Simulation summary

[HSE06+D3(BJ)] Ti2PSe2, two-dimensional (2D) nanosheet, parallel bilayer, Se-on-P stacking: density of states within about 0.2 eV of the Fermi level = 0.324 states/eV per atom
[PET-OMat-S (machine-learned potential)] intermetallic Fe2Pt3Ni (space group P4/mmm, No. 123): volume = 14 Å³/atom
[MACE-MPA-0 (machine-learned potential)] intermetallic TaNbMo6 (space group P4/mmm, No. 123), 1:1 superlattice: formation energy = -0.1 eV/atom
[r²SCAN] hafnium nitride Hf3N (space group R-3c, No. 167): lattice constant a = 5.549 Å, lattice constant c = 15.50 Å, density = 13.25 g/cm³, mean distance to the nearest neighbour = 2.229 Å, mean distance from Hf to its 2 nearest neighbours = 2.229 Å
[LDA] InBiAsP (space group R3m, No. 160), 1:1 superlattice: calculated band gap = 0.0 eV
[r²SCAN] WRh (space group Pmma): calculated band gap = 0.0 eV [experiment: WRh (phase not stated): band gap = 0 eV (a metal, no gap)]
[SevenNet-0+D3(BJ) (machine-learned potential)] GaAgSeS (space group Pmm2, No. 25), 3:3 superlattice: bulk modulus = 60 GPa
[GGA-PBEsol] U2SOTe2 (space group P-4m2), 1 + 1 superlattice: volume = 21 Å³/atom
[r²SCAN] intermetallic Sr2HgSn (space group P4/mmm, No. 123): density of states within about 0.4 eV of the Fermi level = 0.416 states/eV per atom
[SevenNet-l3i5 (machine-learned potential)] intermetallic Pt2Ni (space group I4/mmm, No. 139): formation energy = 0.0 eV/atom
[TPSS] intermetallic ZrNbFe (space group P4/mmm, No. 123), 1:1 superlattice: density of states within about 0.4 eV of the Fermi level = 0.862 states/eV per atom, spin polarisation near the Fermi level = 2.81 %, largest spin moment on one atom = 1.522 μB
[r²SCAN] LaGaTe2 (space group Pmn21): onset of strong absorption (10 per μm) = 1.786 eV, reflectance at 589 nm = 45.19 %, refractive index at 193 nm = 1.026, extinction coefficient at 193 nm = 2.244
[vdW-DF-cx] intermetallic HfNiCuAl (space group P-3m1, No. 164): density of states within about 0.4 eV of the Fermi level = 0.475 states/eV per atom
[r²SCAN] cobalt zinc tin germanide Co2Zn2SnGe (space group Amm2, No. 38), 1:1 superlattice: density of states within about 0.4 eV of the Fermi level = 0.572 states/eV per atom
[LDA] Lu2La2Ge2O (space group I4/mmm, No. 139): calculated band gap = 0.0 eV
[GGA-PBEsol] cobalt platinum palladium silicide Co2PtPdSi2 (space group P-4m2, No. 115): lattice constant a = 3.849 Å, lattice constant c = 5.449 Å, density = 9.780 g/cm³, mean distance to the nearest neighbour = 2.358 Å, mean distance from Si to its 8 nearest neighbours = 2.358 Å
[PBEsol+DMFT] WC-type ruthenium monoboride: largest lasting moment of a d shell in the paramagnet = 0.062 μB, largest instantaneous moment of a d shell = 1.507 μB, mass enhancement of the quasiparticles = 1.126
[HSE] zirconium nickel germanide ZrNiGe (space group Pnma, No. 62): density of states within about 0.4 eV of the Fermi level = 0.224 states/eV per atom
[PBEsol+D3(BJ)] barium cadmium bismuth hydride BaCdBiH (space group P4/nmm, No. 129): calculated band gap = 0.0 eV
[HSE] Sr2CaNBi (space group P4/mmm, No. 123): calculated band gap = 0.6 eV
[GGA-PBEsol] BaAg2 (space group P6/mmm): volume = 28 Å³/atom [experiment: BaAg2 (Imma): volume = 27.99 Å³/atom (293 K, diffraction)]
[GGA-PBEsol] In3GaTe2S2 (space group Pm): electron effective mass = 0.21 m_e
[GGA-PBEsol] Y2SrSe2S2 (space group P2, No. 3), 2:2 superlattice: hole mass (harmonic mean over directions) = 0.573 m_e
[vdW-DF3-opt1] silver platinum boride AgPtB (space group P-3m1, No. 164), 4:4 superlattice: volume = 13 Å³/atom
[GGA-PBEsol] Al2K2SeS3 (space group Cm, No. 8): bulk modulus = 55 GPa
[GGA-PBEsol] intermetallic Ti2CoRhCu2 (space group Amm2, No. 38), 1:1 superlattice: volume = 13 Å³/atom
[PET-OMat-S (machine-learned potential)] Pb3Sn3Se2Te4 (space group Pm, No. 6): bulk modulus = 31 GPa
[GGA-PBEsol] cupric oxide (CuO) (space group P4_2/mmc, No. 131): elastic constant C33 = 371.8 GPa, elastic constant C44 = 10.49 GPa, Poisson's ratio (Hill average) = 0.430, longitudinal speed of sound in a polycrystal = 5.634 km/s, transverse speed of sound in a polycrystal = 1.976 km/s, elastic Debye temperature = 303.8 K [experiment: CuO (C2/c): Poisson's ratio = 0.31 (polycrystal, measured elastic data extrapolated to full density), Debye temperature = 390 K (calorimetric, low-temperature heat capacity)]
[PET-OMat-S (machine-learned potential)] intermetallic AgRuRh2Co2 (space group Pmm2, No. 25), 1:1 superlattice: bulk modulus = 139 GPa
[LAK] cesium lead phosphide CsPbP (space group R3m, No. 160): volume = 38 Å³/atom
[r²SCAN] ζ-Ta4C3 (space group R-3m): formation energy = -0.8 eV/atom
[HSE] cubic titanium disulfide: calculated band gap = 0.3 eV [experiment: TiS2 (1T, P-3m1): band gap = 0.17 eV]